DFT results

| formula | symmetry | case | method | remark | result | observed |
|---|---|---|---|---|---|---|
| SnSSe | - | neutral Se antisite on the S site (site 2 of 3) in a sheet, 27-site supercell | PBE | - | calculated largest eigenvalue gap in the neighborhood of the Fermi level 0.900 eV; calculated HOMO-LUMO gap 0.900 eV | - |
| cubic SrTiO3 | Pm-3m | - | WC | - | cell volume per atom 11.8 Å³/atom | volume 11.91 Å³/atom (diffraction) |
| ordered Ga0.6Al0.4P0.6As0.4 | Imm2 | (100) surface plane, thickness t = 7.8 Å | PBEsol | - | conduction band minimum below the vacuum level 4.26 eV | - |
| hexagonal MgB2 | - | neutral missing B atom, 24-atom cell, B-rich growth conditions | MACE-MPA-0 (machine-learned potential) | - | E_form 2.06 eV | - |
| YScSi2O7 | C2 | Bi substituting for Si, 1 in 6 | PBEsol | - | total magnetization of the cell 1 Bohr magnetons; maximum spin magnetic moment on a single atom 0.305 Bohr magnetons | - |
| ScGaAl2P4 | P4/mmm | (110) surface plane, thickness t = 5.2 Å | r2SCAN | - | electron work function 4.76 eV | - |
| ordered AlP0.5As0.5 | R3m | (11-20) surface plane, thickness t = 5.9 Å | PET-OMat-S (machine-learned potential) | - | surface energy γ 0.82 J m⁻² | - |
| ZrTiWSi6 | P2 | neutral missing Si atom (next to 9 Si, 1 Ti, 1 W and 3 Zr), 36 atoms per supercell, pure elements as reference | r2SCAN | - | E_form 2.23 eV | - |
| NaCrSe2 | R-3m | I substitutional on Se, substituted fraction x = 1/14 | r2SCAN | - | calculated largest eigenvalue gap in the neighborhood of the Fermi level 0.974 eV; calculated HOMO-LUMO gap 0.000 eV | - |
| ordered Ga0.8Al0.2P | Cm | neutral native P interstitial, 30 atoms per supercell, pure elements as reference | PET-OMat-S (machine-learned potential) | - | E_form 3.08 eV | - |
| rock-salt CsCl | - | (110) surface plane, thickness t = 4.9 Å | HSE06 | - | calculated energy band gap 5.54 eV | bulk CsCl (Pm-3m): band gap 8.3 eV |
| Ba2PbTiO6 | Fm-3m | neutral Pb antisite on the Ba site, 30-site supercell | HSE06 | - | calculated largest eigenvalue gap in the neighborhood of the Fermi level 2.484 eV; calculated HOMO-LUMO gap 2.484 eV | - |
| Sb2Te3 | R-3m | neutral Sb vacancy, 35-atom cell, Te-rich | PBEsol+D3 | doubtful: it includes the strain energy of another functional's geometry | E_form 1.55 eV | - |
| Hf2TaNbN4 | P3m1 | neutral N vacancy (next to 3 Hf and 3 Ta), 32-atom cell | RPBE | - | density of states within about 0.4 eV of the Fermi energy 0.303 states/eV per atom | - |
| TaVP2 | C2 | - | PET-OMat-S (machine-learned potential) | - | G_Hill 102.2 GPa; E_VRH 256.9 GPa; VRH Poisson's ratio 0.257 | - |
| TiTaSi2 | Immm | - | PET-MAD-S 1.6 (machine-learned potential) | without LO-TO splitting | highest-frequency Γ mode without LO–TO splitting 387 cm⁻¹ | - |
| Mn9Ag2IrN3 | P-3m1 | - | PBE | doubtful | density of states within about 0.4 eV of the Fermi energy 0.691 states/eV per atom | - |
| Al8P3As5 | Pm | neutral Al-on-As antisite (site 3 of 5), 32-atom cell | PBEsol | doubtful | total magnetization of the cell 0.111 Bohr magnetons; maximum spin magnetic moment on a single atom 0.010 Bohr magnetons | - |
| HfZr2Ti3N6 | C2/m | (100) surface, 14.0 Å film | PBEsol | - | surface energy γ 2.70 J m⁻² | - |
| In2GaAsP2 | Cc | - | WC | doubtful: it includes the strain energy of another functional's geometry | E_f -0.25 eV/atom | - |
| TiSiO4 | I4_1md | - | HSE06 | - | calculated largest eigenvalue gap in the neighborhood of the Fermi level 3.311 eV; calculated HOMO-LUMO gap 3.311 eV | - |
| TaHf5CN5 | P3m1 | - | AM05 | - | density of states within about 0.4 eV of the Fermi energy 0.283 states/eV per atom | - |
| Fe3InC | Pm-3m | Al substitutional on In, Al doping level: 25% | PBEsol | - | density of states within about 0.4 eV of the Fermi energy 1.004 states/eV per atom; spin polarization near the Fermi level -38.80 %; total magnetization of the cell 12.53 Bohr magnetons; maximum spin magnetic moment on a single atom 1.113 Bohr magnetons | - |
| ordered Hf0.75Zr0.25SeTe | - | 2D sheet | HSE06 | doubtful: it includes the strain energy of another functional's geometry | E_mix (reference: HfSeTe and ZrSeTe sheets of the same type) -0.265 meV atom⁻¹ | - |
| MgCo2 | P6_3/mmc | - | PBEsol | - | cell volume per atom 12.6 Å³/atom | - |
| PtSeTe | P3m1 | (11-20) surface plane, thickness t = 3.9 Å | PBE | - | conduction band minimum below the vacuum level 4.14 eV | - |
| ordered W0.5Mo0.5Se1.5Te0.5 | P3m1 | neutral missing W atom, 24-site supercell | PBE+D3(BJ) | doubtful: the moment doesn't fit the electron count, so bands are partly filled on this k-mesh | calculated HOMO-LUMO gap 0.000 eV | - |
| B4N2AsP | R3m | (11-20) surface plane, thickness t = 5.9 Å | BLYP | doubtful: it includes the strain energy of another functional's geometry | surface energy γ -1.11 J m⁻² | - |
| L1₀-ordered AgAu | - | (110) surface plane, thickness t = 10.3 Å | PBE | - | avg. NN distance rNN 2.885 Å; distance between the top and bottom atomic planes of the slab 8.274 Å; shortest nearest-neighbor distance 2.854 Å | - |
| ordered Mg0.25Zn0.75O | R-3m | (11-20) surface plane, thickness t = 4.6 Å | HSE03 | doubtful: the step to a band edge, which was taken from another method's bands, may not hold here | calculated energy band gap 0.61 eV | Mg0.25Zn0.75O (alloy, wurtzite, P63mc): band gap 3.8 eV (film, 300 K, optical absorption) |
| ZrSiC2 | P6_3mc | - | WC | - | calculated largest eigenvalue gap in the neighborhood of the Fermi level 0.796 eV; calculated HOMO-LUMO gap 0.796 eV | - |
| IrPtO4 | Cmmm | (100) surface, 9.7 Å film | PBE | - | electron work function 6.65 eV | - |